Within PBEsol, CsPH (C2/m) is found to have a CBM effective mass of 0.74 m0. NiPdNa2O4 (P2/m) (↑↑↓ spin order) was studied in r2SCAN (remark: doubtful: the gap is so narrow that the bands may be crossed or inverted), where its calculated band gap equals 0.11 eV. Within TPSS, Sr2SnO4 (P42/ncm) (+0.5% uniaxial strain along [001]) is found to have a calculated band gap of 3.14 eV. In the lab, unstrained Sr2SnO4 (Cmce) shows an optical gap of 4.6 eV (roughly, at an unstated temperature, by optical absorption). C10H6As4Se4 (Fmmm) was studied in HSE06+D3(BJ), where its formation energy equals 0.39 eV atom⁻¹. Within RPA@r²SCAN, tetragonal CHN (I4mm) is found to have a formation energy of 0.29 eV atom⁻¹. Within PBEsol, α-Si3N4 (+5.4% shear, axes [0001] and [11-20]) (remark: doubtful) is found to have a harmonic mean of the directional hole effective masses of 1.357 m0. C4H4TlI3N2 (P-1) (at 2 gigapascals) was studied in N12 (remark: doubtful), where its harmonic mean of the directional hole effective masses equals 4.099 m0. Within HSE06, Mo2Na2O7 (P-1) (remark: doubtful) is found to have a CBM effective mass of 4.44 m0. Within r²SCAN+rVV10, CdI2-type FeBr2 (↑↑↓ spin order) is found to have a magnetic moment of 0.44 μB/atom. Measurements on FeBr2 (P-3m1) find a saturation moment per atom of 1.416 μB (in a saturating field, 4.2 K, magnetization above the metamagnetic transition at 3.15 T). WSe3 (C2/m) was studied in PBEsol, where its formation energy equals -0.08 eV atom⁻¹. Within r2SCAN, alpha-AgSbS2 (C2/c) (relaxed from C2) is found to have a minimum distance from Ag to any other atom of 2.389 Å. C6HBr2N3O6 (C2) was studied in HLE17, where its calculated smallest direct gap equals 2.696 eV. SnGaYSi (P4/mmm) was studied in PBEsol, where its volume per atom equals 20.5 Å³/atom. Sn3S2Se2Te2 (P3m1) was studied in HSE06+D3(BJ) (remark: doubtful: it includes the strain energy of another functional's geometry), where its formation energy equals -0.32 eV atom⁻¹. Within PET-MAD-S 1.6+D3(BJ) (machine-learned potential), C6H14P4O4Te2 (P-1) (biaxial ε∥ = +1.2%, (001) plane) is found to have a volume per atom of 13.8 Å³/atom. PdNiK4S4 (C2/m) was studied in r2SCAN, where its calculated band gap equals 1.03 eV.